{"compound": "LuLiF4", "space_group": "P21/c", "method": "HSE06", "computed band gap E_g [eV]": 9.46, "expt.": "LuLiF4 (scheelite, I41/a): band gap = 10.4 eV (single crystal)"}
{"compound": "InGeAsSe", "space_group": "R3m", "method": "HSE06", "computed band gap E_g [eV]": 0.95}
{"compound": "Al6SiTe3O20", "space_group": "Cmmm", "method": "HSE06", "computed band gap E_g [eV]": 3.72}
{"compound": "GaTeI", "space_group": "Pnnm", "method": "HSE06+D3", "computed band gap E_g [eV]": 2.38}
{"compound": "Zn4MgS5", "space_group": "I-4", "method": "HSE06", "computed band gap E_g [eV]": 3.59}
{"compound": "WVRbO6", "space_group": "Cc", "method": "DD-r²SCANH with spin-orbit coupling", "computed band gap E_g [eV]": 4.49}
{"compound": "SnHfAl15La15O48", "space_group": "R3", "method": "TASK", "computed band gap E_g [eV]": 4.38}
{"compound": "CuLiPo", "space_group": "F-43m", "method": "r2SCAN", "remark": "without spin-orbit coupling", "computed band gap E_g [eV]": 0.00}
{"compound": "Sn3Ge4Si", "space_group": "Pmn21", "method": "HSE06", "computed band gap E_g [eV]": 0.36}
{"compound": "Cu2DyP2", "space_group": "P-3m1", "method": "r2SCAN", "remark": "4f levels left out", "computed band gap E_g [eV]": 0.00}
{"compound": "Ag2Zn2Se3", "space_group": "I-4m2", "method": "HSE06", "computed band gap E_g [eV]": 0.78}
{"compound": "InPS4", "space_group": "I-4", "method": "TASK", "computed band gap E_g [eV]": 3.48, "expt.": "band gap = 3.44 eV"}
{"compound": "Sc2Te3", "space_group": "C2/m", "method": "optB86b-vdW", "computed band gap E_g [eV]": 0.00}
{"compound": "GaP", "space_group": "P42/mnm", "method": "HSE06", "computed band gap E_g [eV]": 1.86, "expt.": "GaP (F-43m): band gap = 2.24 eV (p-type)"}
{"compound": "Be2Mn2Al3Rh5Se16", "space_group": "P2", "method": "r2SCAN", "computed band gap E_g [eV]": 0.76}
{"compound": "LiSbO2", "space_group": "P21/c", "method": "HSE06", "computed band gap E_g [eV]": 4.15}
{"compound": "Cu2Ca2OI5", "space_group": "C2/m", "method": "HSE06", "computed band gap E_g [eV]": 2.64}
{"compound": "Mg3GeBr3", "space_group": "Pm-3m", "method": "PBEsol", "computed band gap E_g [eV]": 0.00}
{"compound": "MnCoO2", "space_group": "I-42d", "method": "r²SCAN+U", "computed band gap E_g [eV]": 0.65}
{"compound": "AlGa2N3", "space_group": "Cmc21", "method": "HSE06", "computed band gap E_g [eV]": 4.02, "expt.": "AlGa2N3 (alloy, P63mc): band gap = 4.09 eV (film, photoluminescence peak)"}
{"compound": "SnZr2", "space_group": "I4/mcm", "method": "r2SCAN", "computed band gap E_g [eV]": 0.00}
{"compound": "SnMg2Se4", "space_group": "Cmmm", "method": "HSE06", "computed band gap E_g [eV]": 1.11}
{"compound": "W2HfO8", "space_group": "C2/m", "method": "HSE06", "computed band gap E_g [eV]": 2.75}
{"compound": "SrCsAsO3", "space_group": "P213", "method": "DD-r²SCANH with spin-orbit coupling", "computed band gap E_g [eV]": 6.67}